formula & symmetry & case & method & remark & result & measured \\
\hline
ZrSi4C5 & I-4 & - & SevenNet-l3i5 (machine-learned potential) & - & elastic constant C44 119.0 GPa; Poisson's ratio (Hill average) 0.295; longitudinal speed of sound in a polycrystal 8.897 km/s; transverse speed of sound in a polycrystal 4.797 km/s; elastic Debye temperature 709.5 K & - \\
GaInAsBi & P3m1, #156 & - & LDA & doubtful & elastic constant C44 19.68 GPa; Poisson's ratio (Hill average) 0.295; longitudinal speed of sound in a polycrystal 3.585 km/s; transverse speed of sound in a polycrystal 1.931 km/s; elastic Debye temperature 209.5 K & - \\
Cd$_2$Zn$_3$S$_3$Se$_2$ & R3m, #160 & - & Stillinger-Weber (force field) & - & elastic constant C44 28.38 GPa & - \\
PbHgTe$_2$ & P4/mmm, #123 & in the unit cell of CdHgTe$_2$ & GGA-PBEsol & - & elastic constant C44 6.33 GPa; Poisson's ratio (Hill average) 0.382 & - \\
fluorite-type cobalt disilicide & - & - & vdW-DF-cx & - & elastic constant C44 87.67 GPa & C44 84 GPa (single crystal, 298 K, ultrasonic) \\
Mg3SSeTe & P3m1, No. 156 & - & PET-OMat-S (machine-learned potential) & - & elastic constant C44 12.20 GPa; Poisson's ratio (Hill average) 0.344; longitudinal speed of sound in a polycrystal 4.466 km/s; transverse speed of sound in a polycrystal 2.178 km/s; elastic Debye temperature 240.1 K & - \\
Fe$_2$Pt$_3$Pd$_3$ & P4mm, #99 & - & MACE-MPA-0 (machine-learned potential) & - & elastic constant C44 116.1 GPa; Poisson's ratio (Hill average) 0.310; longitudinal speed of sound in a polycrystal 4.796 km/s; transverse speed of sound in a polycrystal 2.514 km/s; elastic Debye temperature 340.2 K & - \\
β-Si3N4 & P63/m & started as P63 & PET-OMAD-S (machine-learned potential) & - & elastic constant C44 83.70 GPa; energy relative to the P63/m structure 0.00 meV/atom & C44 117 GPa (β, ceramic, single-crystal constants from X-ray elastic constants via Kröner model, gas-pressure sintered, X-ray diffraction sin²ψ) \\
Hg$_6$S$_4$SeTe & P3m1, #156 & - & MACE-MPA-0 (machine-learned potential) & - & elastic constant C44 11.23 GPa & - \\
LiGa$_2$ & Fm$\bar{3}$m, #225 & - & GGA-PBE & - & elastic constant C44 6.94 GPa; Drude plasma energy (mean over directions) 9.096 eV; resistivity times mean free path, ρλ (mean over directions) 7.320 10⁻¹⁶ Ω m²; Poisson's ratio (Hill average) 0.417; longitudinal speed of sound in a polycrystal 3.099 km/s & - \\
Fe$_5$Co$_2$Pt$_2$Ni & P4/mmm, #123 & - & SevenNet-l3i5 (machine-learned potential) & doubtful: it relaxed to a cell whose proportions differ from the given one's by over 8% & elastic constant C44 69.17 GPa; Poisson's ratio (Hill average) 0.291; longitudinal speed of sound in a polycrystal 3.878 km/s; transverse speed of sound in a polycrystal 2.105 km/s; elastic Debye temperature 302.7 K & - \\
Al$_2$PAs & P2$_1$3, #198 & - & GGA-PBE & - & elastic constant C44 47.35 GPa; Poisson's ratio (Hill average) 0.235; Vickers hardness (empirical estimate) 6.963 GPa; longitudinal speed of sound in a polycrystal 6.382 km/s; transverse speed of sound in a polycrystal 3.756 km/s; elastic Debye temperature 454.3 K & - \\
NbCrCSi & P4/mmm & - & MACE-MPA-0 (machine-learned potential) & - & elastic constant C44 8.99 GPa; Poisson's ratio (Hill average) 0.311 & - \\
Mg$_2$Cu$_3$Zn & R$\bar{3}$m, #166 & - & MACE-MPA-0 (machine-learned potential) & - & elastic constant C44 36.53 GPa & - \\
PbZnTe2 & P3m1 & - & optB88-vdW & - & elastic constant C44 -4.76 GPa & - \\
Mg2SiGeO6 & R3 & - & PET-OMat-S (machine-learned potential) & - & elastic constant C44 83.35 GPa; Poisson's ratio (Hill average) 0.253; longitudinal speed of sound in a polycrystal 8.577 km/s; transverse speed of sound in a polycrystal 4.933 km/s; elastic Debye temperature 768.2 K & - \\
Mn$_2$CoPdGe$_2$ & P$\bar{6}$m2, #187 & - & MACE-MPA-0 (machine-learned potential) & - & elastic constant C44 30.20 GPa; Poisson's ratio (Hill average) 0.349; longitudinal speed of sound in a polycrystal 4.745 km/s; transverse speed of sound in a polycrystal 2.285 km/s; elastic Debye temperature 318.8 K & - \\
Mo$_2$MnFe & P4/mmm, #123 & - & MACE-MPA-0 (machine-learned potential) & - & elastic constant C44 88.47 GPa; Poisson's ratio (Hill average) 0.369 & - \\
TiPt$_2$Pd & P4mm, #99 & - & EAM (force field) & - & elastic constant C44 59.56 GPa; Poisson's ratio (Hill average) 0.390; longitudinal speed of sound in a polycrystal 4.130 km/s; transverse speed of sound in a polycrystal 1.752 km/s; elastic Debye temperature 236.1 K & - \\
Cd2STe & R3m & - & PET-OMat-S (machine-learned potential) & - & elastic constant C44 8.84 GPa; Poisson's ratio (Hill average) 0.365; longitudinal speed of sound in a polycrystal 3.354 km/s; transverse speed of sound in a polycrystal 1.545 km/s; elastic Debye temperature 164.9 K & - \\
CuBr2 & P4/mmm & - & GFN1-xTB (tight binding) & - & elastic constant C44 -1.96 GPa & - \\
WMoS6 & P4/mmm & - & PET-MAD-S 1.6 (machine-learned potential) & - & elastic constant C44 14.93 GPa & - \\
ZnIn$_2$GeO$_6$ & P$\bar{6}$m2, #187 & - & MACE-MPA-0 (machine-learned potential) & - & elastic constant C44 56.67 GPa; Poisson's ratio (Hill average) 0.343; longitudinal speed of sound in a polycrystal 5.208 km/s; transverse speed of sound in a polycrystal 2.548 km/s; elastic Debye temperature 367.2 K & - \\
HfWN$_2$ & P$\bar{6}$, #174 & - & SevenNet-l3i5 (machine-learned potential) & - & elastic constant C44 112.2 GPa; Poisson's ratio (Hill average) 0.364; longitudinal speed of sound in a polycrystal 5.411 km/s; transverse speed of sound in a polycrystal 2.499 km/s; elastic Debye temperature 369.0 K & - \\
Co$_2$AgCu & P$\bar{6}$m2, #187 & - & SevenNet-0 (machine-learned potential) & - & elastic constant C44 32.61 GPa; Poisson's ratio (Hill average) 0.350; longitudinal speed of sound in a polycrystal 4.797 km/s; transverse speed of sound in a polycrystal 2.303 km/s; elastic Debye temperature 326.4 K & - \\
Ni$_{12}$HgAl$_3$ & P4/mmm, #123 & - & PET-OMat-S (machine-learned potential) & - & elastic constant C44 101.5 GPa; Poisson's ratio (Hill average) 0.322; longitudinal speed of sound in a polycrystal 5.577 km/s; transverse speed of sound in a polycrystal 2.857 km/s; elastic Debye temperature 419.3 K & - \\
SrSbSe$_3$ & R$\bar{3}$, #148 & - & PET-OMAD-S+D3(BJ) (machine-learned potential) & - & elastic constant C44 3.33 GPa; Poisson's ratio (Hill average) 0.379 & - \\
In$_2$GaN$_3$ & P3m1, #156 & - & GFN1-xTB (tight binding) & - & elastic constant C44 32.38 GPa; Poisson's ratio (Hill average) 0.314; Vickers hardness (empirical estimate) 5.311 GPa; longitudinal speed of sound in a polycrystal 4.644 km/s; transverse speed of sound in a polycrystal 2.416 km/s; elastic Debye temperature 321.6 K & - \\
sodium thiochromite (NaCrS$_2$) & P$\bar{3}$m1, #164 & - & GGA-PBEsol & - & elastic constant C44 30.96 GPa; largest spin moment on one atom 2.878 μB; Poisson's ratio (Hill average) 0.255; longitudinal speed of sound in a polycrystal 5.948 km/s; transverse speed of sound in a polycrystal 3.413 km/s; elastic Debye temperature 434.9 K & NaCrS2 (O3-type layered, rhombohedral, R-3m): ordered moment 3 μB (for Cr, quoted experimental value) \\
SnPbSSe & R3m, #160 & - & GGA-PBEsol & - & elastic constant C44 50.86 GPa; Poisson's ratio (Hill average) 0.263; longitudinal speed of sound in a polycrystal 3.788 km/s; transverse speed of sound in a polycrystal 2.147 km/s; elastic Debye temperature 240.1 K & - \\
aluminium nitride (AlN) & - & - & PET-MAD-S 1.6 (machine-learned potential) & - & elastic constant C44 117.8 GPa; Poisson's ratio (Hill average) 0.230; Vickers hardness (empirical estimate) 19.16 GPa; longitudinal speed of sound in a polycrystal 10.52 km/s; transverse speed of sound in a polycrystal 6.229 km/s; elastic Debye temperature 940.9 K & C44 124.6 GPa (single crystal, 300 K), Poisson's ratio 0.25 (ceramic, 298 K), Knoop hardness 1200 kgf/mm² (wurtzite, 300 K), longitudinal speed of sound 10400 m/s (single crystal, thickness extensional mode), transverse speed of sound 6333 m/s (wurtzite), Debye temperature 950 K (wurtzite, 0 K, calorimetric) \\
Ce$_2$TiO$_6$ & P$\bar{3}$m1, #164 & - & SevenNet-l3i5 (machine-learned potential) & - & elastic constant C44 104.8 GPa; Poisson's ratio (Hill average) 0.332; longitudinal speed of sound in a polycrystal 6.558 km/s; transverse speed of sound in a polycrystal 3.286 km/s; elastic Debye temperature 476.5 K & - \\